{"compound": "VNi2Al", "space_group": "Fm-3m", "method": "r²SCAN", "a-axis lattice constant [angstrom]": 5.749, "volumetric mass density [g/cm^3]": 6.829, "⟨d_NN⟩ [angstrom]": 2.489, "experiment": "a = 5.8 Å"}
{"compound": "NiCu15", "space_group": "P-6m2", "method": "SevenNet-0 (machine-learned potential)", "ΔH_f [eV atom⁻¹]": 0.01}
{"compound": "Ta3Ir3Ge2Si", "space_group": "P-62m", "method": "GGA-PBEsol", "ΔH_f [eV atom⁻¹]": -0.52}
{"compound": "Al4Ni3Ag", "space_group": "P-4m2", "method": "HSE", "calculated band gap [eV]": 0.00}
{"compound": "hexagonal cadmium monosulfide", "system": "-1% biaxial strain parallel to (10-10)", "method": "GGA-PBEsol", "remark": "doubtful", "static dielectric constant ε_0": 9.5, "experiment": "unstrained CdS (wurtzite, P63mc): static permittivity 8.7 (298 K, clamped)"}
{"compound": "WZrS4", "space_group": "Cmm2", "method": "r²SCAN+D3(BJ)", "electronic density of states near the Fermi level (within about 0.2 eV) [states/eV per atom]": 0.475}
{"compound": "YTiTaO6", "space_group": "P-31c", "method": "vdW-DF-cx", "mean atomic volume [A^3/atom]": 12.4}
{"compound": "Sr2Ir", "space_group": "Fm-3m", "method": "DFT-LDA", "mean atomic volume [A^3/atom]": 28.9}
{"compound": "PdAu", "space_group": "R-3m", "system": "+3% biaxial strain in (11-20), no Poisson relaxation", "method": "EAM (force field)", "E_strain [meV/atom]": 30.79, "mean in-plane stress (negative in compression) [GPa]": 9.560}
{"compound": "TiCrB4", "space_group": "P6/mmm", "method": "HSEsol", "electronic density of states near the Fermi level (within about 0.4 eV) [states/eV per atom]": 0.252}
{"compound": "Y3PtAg2", "space_group": "P4/mmm", "method": "HSE", "electronic density of states near the Fermi level (within about 0.2 eV) [states/eV per atom]": 0.546}
{"compound": "HfZrTiN3", "space_group": "P2/m", "method": "GGA-PBEsol", "mean atomic volume [A^3/atom]": 10.8}
{"compound": "Au2InSb2", "space_group": "P63/mmc", "system": "in the unit cell of Au2InBi2", "method": "r²SCAN", "⟨d_NN⟩ [angstrom]": 2.915, "Sb-site bond length averaged over the 4 nearest neighbours [angstrom]": 2.910}
{"compound": "Al5NAs2Bi2", "space_group": "R3m", "method": "PET-OMat-S (machine-learned potential)", "wavenumber of the lowest-lying optical phonon at the Brillouin zone centre (negative if imaginary) [cm⁻¹]": -98.53}
{"compound": "TaCu2Al", "space_group": "P4/mmm", "method": "HSE", "mean atomic volume [A^3/atom]": 14.0}
{"compound": "ZrMo2CrN4", "space_group": "P3m1", "method": "r²SCAN", "volumetric mass density [g/cm^3]": 7.847, "⟨d_NN⟩ [angstrom]": 2.157, "a-axis lattice constant [angstrom]": 2.936}
{"compound": "InTe2", "space_group": "C2/m", "method": "GGA-PBEsol", "a-axis lattice constant [angstrom]": 7.634, "lattice parameter b [angstrom]": 4.328, "c-axis lattice parameter [angstrom]": 10.94, "volumetric mass density [g/cm^3]": 6.803, "⟨d_NN⟩ [angstrom]": 2.909, "β angle of the conventional unit cell [deg]": 91.23}
{"compound": "HfTa3Nb4", "space_group": "Cmmm", "method": "r²SCAN", "ΔH_f [eV atom⁻¹]": 0.04}
{"compound": "CuCo5", "space_group": "Cmmm", "system": "+0.75% biaxial strain parallel to (100)", "method": "MEAM (force field)", "E_strain [meV/atom]": 1.111, "mean in-plane stress (negative in compression) [GPa]": 2.096}
{"compound": "HfTi2SiC4", "space_group": "P3m1", "method": "LAK", "conduction-band effective mass [m0]": 0.74}
{"compound": "ZnMn4Se2Te3", "space_group": "I-4m2", "method": "MACE-MPA-0 (machine-learned potential)", "wavenumber of the lowest-lying optical phonon at the Brillouin zone centre (negative if imaginary) [cm⁻¹]": 36.26}
{"compound": "Na2AgAsS4", "space_group": "I-4", "method": "HSE", "ΔH_f [eV atom⁻¹]": -0.61}
{"compound": "Ni2AuCuIn8", "space_group": "P422", "method": "r²SCAN", "mean atomic volume [A^3/atom]": 19.5}
{"compound": "Ag4TiGeSe2Te4", "space_group": "Cm", "method": "PET-MAD-S 1.6 (machine-learned potential)", "ΔH_f [eV atom⁻¹]": -0.30}